With DFT-PBEsol, we obtain for a substitutional lutetium impurity at the yttrium site (next to 1 As, 2 P and 3 Te) in Y8AsP3Te4 [R-3m] (on 1 of 16 sublattice sites) a ΔE_sub of 0.34 eV.
Calculations on the (001) surface of pyroxene CaZnGe2O6 (10.5 Å thick) with DFT-PBEsol yield a surface formation energy of 0.82 J/m².
Calculations on a neutral Y vacancy (4-fold site) in Y5Rh2Pt [Fmmm] (32-atom cell) with DFT-r2SCAN yield a mean radial shift ⟨Δr⟩ of the defect's first neighbours (negative if inward) of 0.134 Å and a maximum host-atom displacement Δr_max of 0.225 Å.
With optB88-vdW, we obtain for Cd2MgZn5Te8 [Cm] (remark: doubtful: it includes the strain energy of another functional's geometry) an energy of mixing ΔE_mix (reference states: CdZn3Te4 and CdMg3Te4, both in space group Pmm2) of 2.863 meV per atom.
Calculations on the (100) surface of SrMgPd [Pnma] (11.3 Å film) with DFT-PBEsol yield a near-Fermi-level density of states (DOS, window half-width ≈ 0.2 eV) of 0.512 states/eV per atom.
With DFT-PBEsol, we obtain for AuInBi [P63mc] a near-Fermi-level density of states (DOS, window half-width ≈ 0.2 eV) of 0.461 states/eV per atom.
With r2SCAN+SOC, we obtain for the (010) surface of TiMo2NbC4 [C2/m] (4.6 Å thick) (remark: doubtful: it includes the strain energy of another functional's geometry) a surface formation energy of 3.11 J/m².
With DFT-HSE06, we obtain for Y substituting for La in a sheet of LaFI2 (1 in 9) a ΔE_sub of 0.74 eV.
Calculations on CrFe3Co8 [Cm] with MACE-MPA-0 (machine-learned potential) yield a bulk modulus B_0 of 161 GPa.
Calculations on MgAg2SiS4 [I-42m] with DFT-r2SCAN yield a hole eff. mass (directional harmonic avg.) of 1.157 m0, a G_Hill of 18.05 GPa, an E_VRH of 49.52 GPa, an elastic stiffness c11 of 80.74 GPa, an elastic stiffness c12 of 57.25 GPa and an elastic stiffness c13 of 54.94 GPa.
Calculations on the (001) surface of Li4SeO5 [C2/c] (3.9 Å thick) with SevenNet-l3i5 (machine-learned potential) yield a surface formation energy of 0.65 J/m².
Calculations on Zr2Ti3Ge4 [P21/c] with SevenNet-0 (machine-learned potential) (remark: without LO-TO splitting) yield a maximum zone-center phonon frequency (no LO-TO splitting) of 244 1/cm.
Calculations on the (10-10) surface of ZrRuAl [P-62m] (14.7 Å thick) with DFT-PBEsol yield a work function Φ of 4.00 eV.
Calculations on the (10-10) surface of Y2ZrZn3 [P-3m1] (4.2 Å thick) with HISS (remark: doubtful: it includes the strain energy of another functional's geometry) yield a surface formation energy of 1.37 J/m².
Calculations on the (11-20) surface of CdZnSe2 [R3m] (8.3 Å film) with DFT-HSE06 yield a calculated direct gap E_g,dir of 2.509 eV. Experimentally, bulk CdZnSe2 (alloy, F-43m) has a band gap of 2.1 eV (experimental value quoted from Adachi's 2009 compilation).
Calculations on the (110) surface of MoFe2Pt3 [P4/mmm] (3.8 Å thick) with DFT (LDA) yield a spin polarization near E_F of -35.28 % and a largest atomic spin magnetic moment of 3.099 μ_B.
Calculations on a two-dimensional crystal of GeSe (germanium selenide) [R-3m] (1L nanosheet) with r2SCAN+rVV10 yield an enthalpy of formation of -0.07 eV atom⁻¹.
Calculations on a neutral zirconium vacancy (next to 3 C) in Zr3InCN [P-3m1] (36-atom host supercell) with DFT-HSE06 yield a near-Fermi-level density of states (DOS, window half-width ≈ 0.4 eV) of 0.356 states/eV per atom.
Calculations on a substitutional manganese impurity at the titanium site in D019 Ti3In (on 1 of 18 sublattice sites) with r2SCAN+rVV10 (remark: doubtful: the cells may be in different spin or electronic states, so their differences needn't come from the stated change) yield a near-Fermi-level density of states (DOS, window half-width ≈ 0.4 eV) of 0.904 states/eV per atom.
Calculations on a substitutional antimony impurity at the germanium site (next to 3 Ge and 1 Sn) in Sn3Ge2 [Cm] (on 1 of 12 sublattice sites) with DFT-r2SCAN (remark: doubtful) yield a ΔE_sub of 0.22 eV.
Calculations on PbO (lead(II) oxide) [P63mc] with rVV10 yield an enthalpy of formation of -1.18 eV atom⁻¹. When PbO (phase not stated) is measured, the formation enthalpy is -52.1 kcal/mol, or -1.13 eV/atom (298 K).
Calculations on a substitutional molybdenum impurity at the tantalum site (site 3 of 3) in Ta6TiC7 [R-3m] (16.7% Mo-doped) with HSEsol yield a near-Fermi-level density of states (DOS, window half-width ≈ 0.4 eV) of 0.273 states/eV per atom.
Calculations on TaNi2Si2 [Fmmm] with SG4 yield a mean atomic volume of 12.6 Å³ per atom.
Calculations on RbNaCdO2 [C2/c] with AM05 yield an enthalpy of formation of -1.22 eV atom⁻¹.